First-principles data

crystal, space group, system, lab value, method, remark, result
Mg7HgO8, "Pmmm, no. 47", -, -, PBEsol+D3(BJ), -, hole effective mass (harmonic mean over directions) 0.935 m0
Y2TeSeF2, C2/m, +0.5% biaxial strain in the (010) plane, -, PBEsol, -, softest optical mode frequency at q = 0 (negative if unstable) 33.87 cm^-1
Ca2HgF6, "Immm, no. 71", -, -, PBEsol, doubtful, hole effective mass (harmonic mean over directions) 3.126 m0
Ta3Cu2, "I4/mmm, no. 139", -, -, LAK, -, DOS within ~0.2 eV of EF 0.485 states/eV per atom
CaP2O6 (calcium metaphosphate), "C2/m, no. 12", -, -, PBEsol, -, electron effective mass 0.51 m0
YTiO, "P4/nmm, no. 129", -, -, MACE-MPA-0 (machine-learned potential), -, formation enthalpy -1.9 eV atom⁻¹
HfZrN2O, "I4mm, no. 107", -, -, PBEsol, doubtful, hole effective mass (harmonic mean over directions) 0.587 m0
BaSiN2, I-42d, +0.8% biaxial strain in the (110) plane, "unstrained BaSiN2 (Cmce): band gap = 4.1 eV (powder, diffuse reflectance)", PBEsol, -, calculated Eg (direct) 2.479 eV
PtAu3, "P4/mmm, no. 123", -, -, r2SCAN, -, formation enthalpy 0.0 eV atom⁻¹
SrHgSi, "P6_3/mmc, no. 194", "under uniaxial strain of +2.4% in the [0001] direction, other dimensions fixed", -, PBEsol, -, softest optical mode frequency at q = 0 (negative if unstable) 45.42 cm^-1
ZrTa2Pd3Zn6, Imm2, -, -, PBEsol, -, volume per atom 15 Å³ per atom
Pt4SiP, "R-3m, no. 166", -, -, PET-OMat-S (machine-learned potential), doubtful: the cell is unstable against strain in DFT, elastic modulus C11 221.1 GPa; elastic modulus C12 192.6 GPa; elastic modulus C13 164.5 GPa; elastic modulus C33 253.1 GPa; elastic modulus C44 -16.33 GPa